* V in Fddd: DFT-PBEsol (remark: without LO-TO splitting) highest zone-center phonon 298 cm⁻¹
* KLaZr2O6 in Imm2: DFT-PBEsol (remark: without LO-TO splitting) highest zone-center phonon 779 cm⁻¹
* cinnabar-type HgSe in P3<sub>2</sub>21, (11-20)-plane biaxial strain: +3%: DFT (LDA) (remark: without LO-TO splitting) highest zone-center phonon 208 cm⁻¹; vs measured: unstrained HgSe (F-43m): highest zone-centre phonon = 133 cm⁻¹ (90 K, Raman scattering)
* Sc<sub>2</sub>C in P-3m1: optPBE-vdW (remark: without LO-TO splitting) highest zone-center phonon 453 cm⁻¹
* MgAuIn in F-43m: DFT (LDA) (remark: without LO-TO splitting) highest zone-center phonon 215 cm⁻¹
* In<sub>4</sub>Al<sub>2</sub>AsPSb<sub>4</sub> in C2, under an applied pressure of 3 GPa: DFT-PBEsol (remark: without LO-TO splitting) highest zone-center phonon 372 cm⁻¹
* In<sub>5</sub>Sn in Cmmm: PET-OMAD-S (machine-learned potential) (remark: without LO-TO splitting) highest zone-center phonon 106 cm⁻¹
* Ta3Ru in Pm-3n: PET-OMAD-S (machine-learned potential) (remark: without LO-TO splitting) highest zone-center phonon 247 cm⁻¹
* Ti<sub>3</sub>Cu<sub>4</sub>Sn<sub>2</sub> in P-62m: MACE-MPA-0 (machine-learned potential) (remark: without LO-TO splitting) highest zone-center phonon 234 cm⁻¹
* Ga<sub>2</sub>AlNAs<sub>2</sub> in I-4m2: PET-OMat-S (machine-learned potential) (remark: without LO-TO splitting) highest zone-center phonon 446 cm⁻¹
* B2 PdCu in Pm-3m, at 12 GPa: PET-OMAD-S (machine-learned potential) (remark: without LO-TO splitting) highest zone-center phonon 254 cm⁻¹
* NiTe in R-3m, +2% uniaxial strain parallel to [1-100]: HSE06+D3(BJ) (remark: without LO-TO splitting) highest zone-center phonon 256 cm⁻¹
* Li<sub>2</sub>SiSSe<sub>2</sub> in Cmc2<sub>1</sub>: DFT-PBEsol (remark: without LO-TO splitting) highest zone-center phonon 471 cm⁻¹
* Pd2InGa in P4/mmm: DFT-HSE06 (remark: without LO-TO splitting) highest zone-center phonon 174 cm⁻¹
* D019 MoRh<sub>3</sub> in P6<sub>3</sub>/mmc: PET-OMat-S (machine-learned potential) (remark: without LO-TO splitting) highest zone-center phonon 251 cm⁻¹
* Ga<sub>5</sub>P<sub>4</sub>Sb in Cm: DFT-PBEsol (remark: without LO-TO splitting) highest zone-center phonon 372 cm⁻¹
* Li<sub>2</sub>HgSiS<sub>3</sub>Te in Cm: DFT-r2SCAN (remark: without LO-TO splitting) highest zone-center phonon 515 cm⁻¹
* defect chalcopyrite MnGa<sub>2</sub>Se<sub>4</sub>, (001)-plane biaxial strain: -3.6%: PET-OMat-S (machine-learned potential) (remark: without LO-TO splitting) highest zone-center phonon 241 cm⁻¹; vs measured: unstrained MnGa2Se4 (I-4): highest zone-centre phonon = 255.3 cm⁻¹ (single crystal, 295 K, polarised Raman)
* Ti<sub>2</sub>AgAl<sub>3</sub> in P3m1: DFT-PBEsol (remark: without LO-TO splitting) highest zone-center phonon 329 cm⁻¹
* Cd2HgZnS4 in P3m1: DFT-HSE06 (remark: without LO-TO splitting) highest zone-center phonon 323 cm⁻¹
* Ga6NP2As3 in P3m1: PET-OMat-S (machine-learned potential) (remark: without LO-TO splitting) highest zone-center phonon 557 cm⁻¹
* AlB2-type ScB<sub>2</sub>: SevenNet-0 (machine-learned potential) (remark: without LO-TO splitting) highest zone-center phonon 580 cm⁻¹
* TiRh<sub>2</sub> in Cmmm, (001)-plane biaxial strain: +1%: DFT-r2SCAN (remark: without LO-TO splitting) highest zone-center phonon 268 cm⁻¹
* CdZrZn<sub>2</sub> in P4/mmm, with the lattice vectors of MgZrZn<sub>2</sub>: DFT-HSE06 (remark: without LO-TO splitting) highest zone-center phonon 195 cm⁻¹